First-principles data

We ran an optimally tuned hybrid (PBE-based, with a spin-orbit correction) on Na$_{3}$LiCd$_{4}$Al$_{4}$P$_{8}$ (space group P1) and found that its excess of the minimum direct energy gap over E$_{g}$ as predicted by the optimally tuned hybrid is 0.00 eV. We ran HSE06 on Li$_{3}$V$_{4}$O$_{12}$ (space group P$\bar{1}$) and found that its theoretical minimum vertical gap between the valence and conduction bands is 2.37 eV. We ran r2SCAN+U+rVV10 on a (121)-oriented surface of copper orthoborate (space group I$\bar{4}$) (remark: may be polar) and found that its specific surface energy is 1.1 J/m2. We ran r²SCAN on BiAlSn6O16 (space group Cm) and found that its bulk modulus B is 197 GPa. We ran PBEsol on a (0001)-oriented surface of Zr$_{3}$Mo$_{2}$Ga$_{3}$B (space group P6$_{3}$/mcm) and found that its electron work function is 4.1 eV. We ran r2SCAN+rVV10 on CsHf$_{2}$Zr$_{2}$N$_{5}$ (space group R$\bar{3}$m) and found that its G is 98 GPa and its elastic modulus (E) is 248 GPa. Measurements on Sb2TeSe2 (R3m) find a volume of 28.79 Å³/atom (diffraction). When Sb2TeSe2 (space group Pnma) is calculated with r2SCAN+D4, the mean atomic volume is 30 Å³/atom. We ran r²SCAN on K$_{2}$Li$_{4}$SrGe$_{24}$P$_{24}$ (space group P4/m) and found that its mean atomic volume is 23 Å³/atom. We ran r²SCAN on a (10$\bar{1}$1)-oriented surface of actinium trifluoride (space group P6$_{3}$/mmc) and found that its specific surface energy is 0.7 J/m2. We ran the study of doping limits (r2SCAN, against HSE06's band edges) on NaAg$_{3}$Ti$_{2}$O$_{6}$ (space group C2/m) and found that its p-type doping limit above the VBM is 0.74 eV and its E$_{CBM}$ − E$_{pin}$ for n-type doping is 0.98 eV. We ran a hybrid's calculation of manganese's light (HSE06 ΔSCF on r2SCAN+U's structure, scaled to measurement) on SrYMgTaO$_{6}$ (space group P2$_{1}$) and found that its luminescence energy of divalent manganese is 1.66 eV. We ran r²SCAN on TaIrGe (space group F$\bar{4}$3m) and found that its mass per unit volume is 13.82 g/cm3 and its cohesion energy is 7.02 eV per atom.